DFT results

* lithium manganese vanadium oxide LiMnVO4 (Cmcm): GW (G₀W₀@r2SCAN) computed lowest direct bandgap 3.42 eV, computed Eg^SOC 3.34 eV, renormalisation factor Z at the valence-band maximum 0.68, Z_CBM 0.69
* PdSeS (P212121): HSE computed lowest direct bandgap 1.54 eV, computed Eg^SOC 0.81 eV [measured: PdSeS (PdS2 type): band gap 0.65 eV; PdSeS (alloy, Pbca): band gap 0.65 eV]
* magnesium indium vanadium chloride MgInVCl6 (C2): HSE computed lowest direct bandgap 1.72 eV
* actinium rhenium oxide Ac2ReO6 (P21/c): r²SCAN computed lowest direct bandgap 0.47 eV, computed Eg^SOC 0.38 eV
* MgB9N (R-3m): GW (G₀W₀@r2SCAN) computed lowest direct bandgap 2.73 eV, renormalisation factor Z at the valence-band maximum 0.80, Z_CBM 0.82
* C11H18N2O2 (P-1): r2SCAN+rVV10 computed lowest direct bandgap 4.70 eV
* SrThV2O8 (I-4m2): HSE computed lowest direct bandgap 4.58 eV, computed Eg^SOC 4.58 eV, computed smallest direct gap including spin–orbit coupling (SOC) 4.58 eV
* zinc niobium telluride ZnNb4Te8 (F-43m): HSE computed lowest direct bandgap 0.77 eV
* Y3AlTe6 (Cmc21): HSE computed lowest direct bandgap 1.69 eV, computed Eg^SOC 1.53 eV, computed smallest direct gap including spin–orbit coupling (SOC) 1.58 eV
* Rb3TiCl4F2 (I4/mmm): HSE computed lowest direct bandgap 3.70 eV
* Sr2V(PO4)3 (C2/c): r²SCAN computed lowest direct bandgap 1.28 eV
* C28H26N2Te2 (P-1): HSE computed lowest direct bandgap 1.95 eV, computed Eg^SOC 1.95 eV, computed smallest direct gap including spin–orbit coupling (SOC) 1.95 eV